Simulation summary

At the an estimate of Ce³⁺'s light (PBEsol ΔSCF and a learned potential's force constants) level, AcNaN2H2 in C2/m, #12 shows an estimated Stokes shift of Ce³⁺ of 0.30 eV and an estimated width of each of Ce³⁺'s two emission bands at 300 K of 237 meV.
According to r2SCAN+rVV10, cobalt tantalum selenide (Co24TaSe50) in C2/m, #12 has a volume of 18.0 Å³ per atom.
At the revTPSS level, In8Ge7O28C in P1, #1 shows a net moment of 0.00 μB per atom.
At the r²SCAN level, nickel platinum silicide (Ni6PtSi) in Fm-3m, #225 shows a largest atomic moment of 0.60 μB, a magnetisation of 0.46 T, a size of the spin polarisation at Fermi level of 30 % and a lead of parallel spins over the best other order of 33 meV per magnetic atom.
At the r²SCAN level, the (10-14) surface plane of barium actinium sulfide (BaAcS2) in R-3m, #166 shows a work function of 1.55 eV.
According to RPBE, Sn2AsTe in R-3m, #166 (remark: on (0001)) has a potential of zero charge in RPBE of 0.04 V and a double layer's capacitance in RPBE of 13.0 μF/cm².
At the r²SCAN level, La4Ir11 in C2/m shows a volume of 18.8 Å³ per atom.
According to HSE, WV8Sn2MnO28 in P-1, #2 has a calculated least direct gap of 1.31 eV.